DFT results

Q: What does HSE06@PBE give for β-BiI (C2/m configuration 1 prior to optimization)?
A: The theoretical minimum direct band gap is 0.996 eV.
Experimentally, BiI (C2/m) has a band gap of 0.09 eV (ARPES).

Q: What does HSE06 give for I6LiNa2Sb (space group P4/m)?
A: The theoretical minimum direct band gap is 0.474 eV.

Task: estimate the GW (G₀W₀@PBE) result for h-BN.
Answer: theoretical minimum direct band gap 5.140 eV
Measurements on BN (hexagonal (layered), P63/mmc) find a smallest direct gap of 6.42 eV (film, 300 K, photocurrent excitation spectroscopy).

Task: estimate the HSE06 result for Bi4Ti3O12 (space group I4/mmm) (started as Fmmm).
Answer: theoretical minimum direct band gap 3.449 eV and relative energy vs. the I4/mmm polymorph 0.00 meV atom⁻¹

Q: What does HSE06@PBE give for an ultrathin sheet of HfS2 (in-plane ε_xx = ε_yy = +1.5%)?
A: The theoretical minimum direct band gap is 3.217 eV.

Q: What does GGA-PBEsol give for AlN8Sc6Y (space group Pmm2) (remark: doubtful: the gap is so narrow that the bands may be crossed or inverted)?
A: The theoretical minimum direct band gap is 0.070 eV.

Q: What does HSE06@PBE give for GaAl3O6 (space group R3)?
A: The theoretical minimum direct band gap is 6.710 eV.
In the lab, GaAl3O6 (alloy, R-3c) shows a band gap of 7.88 eV (film, XPS energy-loss onset).

Task: estimate the GGA-PBEsol result for Cd3Mg3S4Se2 (space group Cm) (+3.38% shear deformation between [010] and [001]).
Answer: theoretical minimum direct band gap 0.578 eV

Task: estimate the PBE+D3(BJ) result for ordered Cd0.5Zn0.5Se (space group R3m) ((0001) biaxial strain, ε = -1%).
Answer: theoretical minimum direct band gap 0.696 eV
Experimentally, unstrained Cd0.5Zn0.5Se (alloy, F-43m) has a band gap of 2.1 eV (experimental value quoted from Adachi's 2009 compilation).

Q: What does HSE06@PBE give for Al2NbS8Ta (space group C2) ((001) biaxial strain, ε = -1.5%)?
A: The theoretical minimum direct band gap is 2.650 eV.

Task: estimate the HSE06@PBE result for ordered W0.5Mo0.5O3 (space group P4cc) (under an applied pressure of 7.5 GPa).
Answer: theoretical minimum direct band gap 2.591 eV

Q: What does r²SCANh give for Mg3ZnO4 (space group R-3m) (-0.5% uniaxial strain along [11-20])?
A: The theoretical minimum direct band gap is 4.785 eV.

Task: estimate the HSE06@PBE result for Bi2MoO6 (space group Cmce).
Answer: theoretical minimum direct band gap 1.216 eV

Q: What does PBE0 give for As2Ga3P (space group P3m1)?
A: The theoretical minimum direct band gap is 2.556 eV.

Q: What does GGA-PBE give for KLaO6Zr2 (space group P4/mmm)?
A: The theoretical minimum direct band gap is 3.260 eV.

Task: estimate the GGA-PBEsol result for 4H-CSi (space group P63mc) ((11-20) biaxial strain, ε = +1.6%).
Answer: theoretical minimum direct band gap 3.081 eV
As measured, unstrained CSi (3C, F-43m) has a smallest direct gap of 6.0 eV (298 K).

Q: What does PBE+D3 give for Cd3Mg2O8Sn3 (space group C2)?
A: The theoretical minimum direct band gap is 1.164 eV.

Task: estimate the PBE+U+D3(BJ) result for Mg5Se6Zn (space group P4/mmm).
Answer: theoretical minimum direct band gap 0.976 eV

Task: estimate the GGA-PBE result for AlO6ScY2 (space group R3).
Answer: theoretical minimum direct band gap 4.434 eV

Q: What does LAK give for AlB2N3 (space group Fmm2)?
A: The theoretical minimum direct band gap is 4.393 eV.

Q: What does HSEsol give for InN3Sc2 (space group P4/mmm) (uniaxial [001] strain of +4.5%, laterally clamped) (remark: doubtful: the step to a band edge, which was taken from another method's bands, may not hold here)?
A: The theoretical minimum direct band gap is 1.339 eV.

Q: What does LDA+U give for BaLiLuO6Te (space group F-43m) (in the LiBaPrTeO6 lattice)?
A: The theoretical minimum direct band gap is 3.045 eV.

Q: What does r²SCAN give for ordered In0.5Ga0.5N (space group P3m1) ((0001) biaxial strain, ε = +0.75%)?
A: The theoretical minimum direct band gap is 0.657 eV.
As measured, In0.5Ga0.5N (alloy, wurtzite, P63mc) has a band gap of 1.75 eV (film, 295 K, optical absorption).

Task: estimate the GW (G₀W₀@PBEsol) result for Ru4GeSi3 (space group R3) (remark: doubtful: the step to a band edge, which was taken from another method's bands, may not hold here).
Answer: theoretical minimum direct band gap 0.350 eV